{"formula": "AgCuIn4", "sg": "I422", "case": "-2% biaxial strain in the (110) plane", "xc": "PBEsol", "strain normal to the (110) plane [%]": 2.205}
{"formula": "ZnNaHBr₂", "sg": "Pmmm", "case": "on the lattice of NaZnHCl2", "xc": "PBEsol+D3(BJ)+U", "calculated band gap [eV]": 1.69}
{"formula": "NiPd", "sg": "Pm-3m", "case": "at 1.5 GPa", "xc": "PBE", "density of states within about 0.2 eV of the Fermi level [states/eV per atom]": 1.384, "mean Fermi velocity [10⁵ m/s]": 3.059, "spin polarisation near the Fermi level [%]": -64.09, "largest spin moment on one atom [μB]": 0.802}
{"formula": "ZnSeO₄", "sg": "F-43m", "xc": "SevenNet-0 (machine-learned potential)", "remark": "without LO-TO splitting", "top optical phonon [cm-1]": 846}
{"formula": "PtNiF₆", "sg": "R-3", "xc": "PBEsol", "largest spin moment on one atom [μB]": 1.630}
{"formula": "Cd₂AsBr", "sg": "R3m", "xc": "LDA", "remark": "without LO-TO splitting", "top optical phonon [cm-1]": 219}
{"formula": "MoTaTe₄", "sg": "P2/m", "xc": "rVV10", "calculated band gap [eV]": 0.00}
{"formula": "Ta2CN", "sg": "C2/m", "xc": "LDA", "density of states within about 0.2 eV of the Fermi level [states/eV per atom]": 0.295}
{"formula": "FePbO₂", "sg": "P4/mmm", "xc": "PBE", "density of states within about 0.2 eV of the Fermi level [states/eV per atom]": 0.580, "mean Fermi velocity [10⁵ m/s]": 2.987, "spin polarisation near the Fermi level [%]": -73.46, "largest spin moment on one atom [μB]": 2.898}
{"formula": "Pt₂ZrSe₆", "sg": "P-3m1", "case": "+2% uniaxial strain along [1-100]", "xc": "PBE+D3(BJ)", "volume [Å³/atom]": 21.6}
{"formula": "TiZrS₄", "sg": "P-3m1", "case": "+1.2% biaxial strain in the (0001) plane", "xc": "MACE-MPA-0+D3(BJ) (machine-learned potential)", "energy relative to the unstrained cell [meV/atom]": 3.066, "mean in-plane stress, positive in tension [GPa]": 1.937}
{"formula": "CuCo₄Ta₂Ti₃", "sg": "P4mm", "xc": "MACE-MPA-0 (machine-learned potential)", "remark": "doubtful: it relaxed to a cell whose proportions differ from the given one's by over 8%", "elastic constant C44 [GPa]": 64.34, "Poisson's ratio (Hill average)": 0.382, "longitudinal speed of sound in a polycrystal [km/s]": 4.861, "transverse speed of sound in a polycrystal [km/s]": 2.127, "elastic Debye temperature [K]": 298.2}
{"formula": "MoTiHf₂Si₄", "sg": "Pmmm", "case": "at 4 GPa", "xc": "PBE", "density of states within about 0.2 eV of the Fermi level [states/eV per atom]": 0.631}
{"formula": "PbHgSe2", "case": "sheet, +1.5% biaxial strain in its plane", "xc": "LDA", "calculated smallest direct gap [eV]": 0.282}
{"formula": "Ti₂PbSrO₆", "sg": "Amm2", "xc": "SCAN", "remark": "doubtful", "hole mass (harmonic mean over directions) [m_e]": 1.470}
{"formula": "cubic AlCs₃F₆", "case": "-1% uniaxial strain along [111]", "xc": "MACE-MPA-0 (machine-learned potential)", "volume [Å³/atom]": 20.9, "experiment": "unstrained AlCs3F6 (Fm-3m): volume = 20.26 Å³/atom (diffraction)"}
{"formula": "tetragonal PtS", "case": "+3% biaxial strain in the (100) plane, other dimensions held", "xc": "MACE-MPA-0 (machine-learned potential)", "lowest optical phonon at the zone centre (negative if imaginary) [cm⁻¹]": 88.71}
{"formula": "ZrHf₂S₆", "sg": "P-3m1", "case": "-2.25% biaxial strain in the (0001) plane, other dimensions held", "xc": "HSE06@PBE", "calculated band gap [eV]": 1.46}
{"formula": "ReNbS₄", "case": "two-dimensional crystal", "xc": "PBEsol", "ionization energy [eV]": 5.77}
{"formula": "CrVCl₆", "case": "two-dimensional crystal, +3% biaxial strain in its plane", "xc": "PBE", "net moment [μB/atom]": 0.62}
{"formula": "CdRbBr₃", "sg": "P6₃/mmc", "xc": "rSCAN", "calculated band gap [eV]": 3.39}
{"formula": "cubic perovskite AlYO₃", "sg": "Pm-3m", "xc": "PBEsol", "lowest optical phonon at the zone centre (negative if imaginary) [cm⁻¹]": -83.89, "mean electronic relative permittivity": 4.682, "experiment": "AlYO3 (orthorhombic distorted perovskite (Pbnm), Pnma): electronic permittivity = 3.625 (single crystal, along b, 300 K, spectroscopic ellipsometry)"}
{"formula": "CrTi₂N₃", "sg": "P-3m1", "xc": "r2SCAN", "net moment [μB/atom]": 0.37}
{"formula": "CdGa2Pb2", "sg": "Cmmm", "xc": "r²SCAN+rVV10", "density of states within about 0.2 eV of the Fermi level [states/eV per atom]": 0.454}
{"formula": "NiO", "sg": "R-3m", "case": "+3% biaxial strain in the (0001) plane", "xc": "rigid-ion Morse (force field)", "energy relative to the unstrained cell [meV/atom]": 18.42, "mean in-plane stress, positive in tension [GPa]": 10.22}
{"formula": "Ga₂InP₃", "sg": "P3m1", "case": "-1.2% biaxial strain in the (11-20) plane", "xc": "GFN1-xTB (tight binding)", "energy relative to the unstrained cell [meV/atom]": 2.990, "mean in-plane stress, positive in tension [GPa]": -1.714}
{"formula": "WMoN2", "sg": "Imm2", "xc": "PBEsol", "volume [Å³/atom]": 10.1}
{"formula": "SiSn", "sg": "R3m", "xc": "PBEsol", "volume [Å³/atom]": 26.8}
{"formula": "Zn₈S₅Se₃", "sg": "P3m1", "case": "+2% biaxial strain in the (0001) plane", "xc": "r2SCAN", "strain normal to the (0001) plane [%]": -1.166}
{"formula": "Ti₂CoMnO₆", "sg": "R3", "xc": "PBEsol", "remark": "not the ground state", "density [g/cm³]": 5.270, "mean distance to the nearest neighbour [Å]": 1.929, "lattice constant a [Å]": 4.890, "lattice constant c [Å]": 13.95, "mean distance from the Co site to its 6 nearest neighbours [Å]": 2.062}
{"formula": "TiNbTa₂N₄", "sg": "P3m1", "case": "+1% biaxial strain in the (0001) plane", "xc": "PBE", "calculated band gap [eV]": 0.00}
{"formula": "w-BN", "sg": "P6₃mc", "xc": "GW (G₀W₀@PBE)", "calculated band gap [eV]": 6.75, "experiment": "BN (hexagonal, P63/mmc): band gap = 5.8 eV (298 K)"}